DFT results

HgGeF6 (R-3) by HSE06 → computed electronic band gap 4.9 eV
RuTa2 (I4/mcm) by HSEsol → computed electronic band gap 0.0 eV
VTa3Hf2C4 (C2) by LDA → computed electronic band gap 0.0 eV
AlClIBr (P1) by LDA → computed electronic band gap 3.1 eV
rocksalt SnSe, uniaxial strain ε = +2.4% along [110] by HSE12s → computed electronic band gap 0.0 eV; vs observed: unstrained SnSe (Pnma): band gap = 0.9 eV (approximate)
Tl2Fr2I3Br (Pm) by DD-r2SCANH → computed electronic band gap 4.6 eV
MgZn2O3 (P3m1) by LDA → computed electronic band gap 1.2 eV; vs observed: MgZn2O3 (alloy, P63mc): band gap = 3.99 eV (film, optical transmission)
RhYLiSb (F-43m) by mBEEF → computed electronic band gap 0.8 eV
CaZrPbO5 (P-1), -1.2% uniaxial strain along [100] by DD-RSH-CAM+SOC → computed electronic band gap 4.1 eV
Mg4SSe3 (Cm) by GW (G₀W₀@HSE06) → computed electronic band gap 4.7 eV
ZrSc2Ba3O9 (P-3m1), (11-20) plane strained biaxially by +4.5%, remaining dimensions unchanged by HSEsol+SOC → computed electronic band gap 0.0 eV
Al3Ni (C2/m), uniaxial strain ε = +1% along [100] by HSE06 (remark: doubtful: it relaxed to a cell whose proportions differ from the given one's by over 8%) → computed electronic band gap 0.0 eV; vs observed: unstrained Al3Ni (Pnma): band gap = 0 eV (metallic, no gap)
Li3AsO4 (I-42m) by PBEsol → computed electronic band gap 4.4 eV
MoCaO4 (P2/c) by LDA → computed electronic band gap 2.6 eV; vs observed: MoCaO4 (tetragonal scheelite, I41/a): band gap = 3.79 eV (powder, UV-vis diffuse reflectance)
pyrochlore V2Lu2O7, uniaxial strain ε = -2.4% along [110] by HSE06 (remark: doubtful) → computed electronic band gap 2.0 eV
AuRb4I3 (Cmmm) by r2SCAN → computed electronic band gap 3.6 eV
1T-VSe2 by HSE06+D3(BJ) → computed electronic band gap 0.0 eV
ScCaTeSe (R3m) by rev-vdW-DF2 → computed electronic band gap 0.0 eV
AlZnAsSe (R3m) by GW (G₀W₀@r2SCAN) → computed electronic band gap 2.7 eV
Al4NAs3 (Amm2), +3% biaxial strain in the (010) plane by PBEsol → computed electronic band gap 0.0 eV
Ta2Se5 (C2/c) by HSE06 → computed electronic band gap 0.4 eV
RbInMo2O8 (P-3m1) by r2SCAN → computed electronic band gap 4.6 eV
Y2Se3 (C2/m) by SCAN0 → computed electronic band gap 3.1 eV
Zn2CdMgS4 (P-42m) by PBEsol+D3(BJ) → computed electronic band gap 2.1 eV
CoB (Cmcm) by vdW-DF-cx → computed electronic band gap 0.0 eV; vs observed: CoB (Pnma): band gap = 0 eV (a metal, no gap)
Si4C3Ge (I-42m) by r2SCAN → computed electronic band gap 0.4 eV
CH4 (I-43m), at a pressure of 0.5 GPa by r2SCAN+D3(BJ) → computed electronic band gap 8.6 eV
YbHgSn (P63mc), -1% biaxial strain in the (0001) plane by WC → computed electronic band gap 0.0 eV
AlInAsSb (Pmm2) by HISS+SOC → computed electronic band gap 1.1 eV
trigonal Se (P3121), +1.12% [0001]/[1-100] shear strain by HSE06+D3(BJ) → computed electronic band gap 1.5 eV; vs observed: unstrained Se (P3121): band gap = 1.86 eV
In3GaP3As (Pm), -2.25% biaxial strain in the (001) plane, other dimensions held by SCAN → computed electronic band gap 0.9 eV
NbRuRhPt (Pmmm), on the lattice of MoRuRhPt by HSE06 → computed electronic band gap 0.0 eV